- Ni3In (space group P63/mmc), -1.6% uniaxial strain along [0001]: DFT-r2SCAN calculated energy gap 0.00 eV; vs experiment: unstrained Ni3In (P63/mmc): band gap = 0 eV (a metal, no gap)
- Ga2InAs3 (space group Cmc2_1): DFT-PBEsol calculated energy gap 0.00 eV
- In3ScO6 (space group R-3), shear strain of +3.6% between the [11-20] and [0001] directions: DFT-HSE06 calculated energy gap 3.36 eV
- chalcopyrite magnesium germanium arsenide, -1.2% (100) biaxial strain: DFT-HSE06 calculated energy gap 1.60 eV
- AlNbO4 (space group P21212), +1% biaxial strain in the (100) plane, other dimensions held: evGW0@r2SCAN calculated energy gap 4.11 eV
- Ti2ReSe2Te4 (space group P3m1): HSE12s calculated energy gap 0.00 eV
- Ba2HfGeO6 (space group P4/mmm): GW (G0W0@HSE06) calculated energy gap 5.42 eV
- orpiment (arsenic trisulfide), -3.6% strain along [001], no Poisson relaxation: TM calculated energy gap 1.82 eV; vs experiment: unstrained As2S3 (orpiment, P21/c): band gap = 2.6 eV (approximate)
- Mg2AlTaO6 (space group R3), cell parameters taken from Mg2ScTaO6: DFT-HSE06 calculated energy gap 5.87 eV
- Sc3Ti3P2As3Sb (space group Cm): DFT-HSE06 calculated energy gap 0.00 eV
- TiNbRu2Co2 (space group Imm2), +2.25% equibiaxial strain in (010), other strain components zero: DFT-HSE06 calculated energy gap 0.00 eV
- TiPtS2Se2 (space group P-3m1), -2.25% equibiaxial strain in (11-20), other strain components zero: B3LYP calculated energy gap 0.48 eV